First-principles data

[DFT-PBEsol] intermetallic Sc3MnPb2 [P-3m1] (remark: doubtful: the cell and its end members may not have kept one structure): excess enthalpy over a mechanical mixture of P63/mmc Sc2Pb and P63/mmc Mn2Pb = -42.88 meV/atom
[DFT (r2SCAN)] lanthanum oxyfluoride (LaOF) [P4/nmm]: calculated smallest valence-to-conduction band gap at the same k-point = 2.826 eV
[hybrid DFT (HSE06)] cobalt nickel silicide Co3NiSi8 [Pm-3m], (110) plane strained biaxially by +4.5%: DOS near EF (about ±0.4 eV) = 0.231 states/eV per atom, E_strain = 38.05 meV/atom, avg. in-plane stress (+ = tension) = 10.29 GPa
[DFT (r2SCAN)] Al5N2As3 [R3m], keeping the Ga5N2As3 lattice (remark: without LO-TO splitting): highest optical phonon frequency at Γ = 683 1/cm
[hybrid DFT (HSE06)] titanium palladium platinum germanide Ti2PdPtGe2 [P-4m2]: calculated band-gap energy = 1.13 eV
[DFT (r2SCAN)] anatase (titanium dioxide), under uniaxial strain of +1.5% in the [100] direction: calculated smallest valence-to-conduction band gap at the same k-point = 2.825 eV; vs observed: unstrained TiO2 (anatase, I41/amd): smallest direct gap = 3.98 eV (experiment quoted from earlier work)
[hybrid DFT (HSE06)] Ti3AlN2 MAX phase, keeping the Ti3GaN2 lattice: DOS near EF (about ±0.4 eV) = 0.355 states/eV per atom
[r2SCAN+rVV10] BaOsAsO6 [P312] (remark: not the ground state): magnetization M = 0.33 Bohr magnetons per atom
[PET-OMat-S (machine-learned potential)] Tl2ZrCl4IBr [Cm], (001) plane strained biaxially by +1.5%: E_strain = 0.540 meV/atom, avg. in-plane stress (+ = tension) = 0.150 GPa
[DFT (r2SCAN)] Be2Zn3S4Se [I-4m2], [100]–[001] shear strain: +3.6% (remark: without LO-TO splitting): highest optical phonon frequency at Γ = 595 1/cm
[DFT (LDA)] B20 nickel monosilicide [P213], (001) plane strained biaxially by -3%: average volume per atom = 10.7 A^3/atom; vs observed: unstrained NiSi (Pnma): volume = 12.09 Å³/atom (diffraction)
[PET-OMat-S (machine-learned potential)] Ag2PbSeTe2 [Cmc21]: average volume per atom = 33.6 A^3/atom